crystal	symmetry	case	measured	functional	calculated direct band gap [eV]
post-perovskite magnesium metagermanate	-	-1% biaxial strain in the (010) plane	unstrained MgGeO3 (Pbca): optical gap = 5.68 eV (polycrystal, 295 K, diffuse reflectance)	PBEsol	2.954
TeO2	Fdd2	-	TeO2 (alpha-TeO2 (paratellurite), P41212): smallest direct gap = 3.79 eV (powder, diffuse reflectance spectroscopy)	PBE0	5.940
ordered CdBeS1.5Se0.5	R3m	-	-	SOGGA11	1.859
Sr2PbSe3	P-3m1	-	-	r2SCAN0	3.366
AgBS2	I-42d	-	-	mTASK	3.252
ordered CuAlSe0.5S1.5	C2	-	-	PBEsol	1.490
KMg4Sb3	R-3m	+3% biaxial strain in the (0001) plane	-	GW (G0W0 from r2SCAN)	1.484
ordered BiSI0.75Cl0.25	Cm	on the lattice of Bi4Se4I3Cl	-	HSE06+D3(BJ)	2.455
β-cristobalite aluminum phosphate	-	-	-	B1WC	7.194
GeSn2Se6	C2/m	-	-	r2SCAN	0.589
ordered Mg0.4Cd0.4Zn0.2Se	I-4m2	-	-	PBEsol	1.259
InBPSb	R3m	-1.5% uniaxial strain along [0001], other dimensions held	-	PBEsol	0.621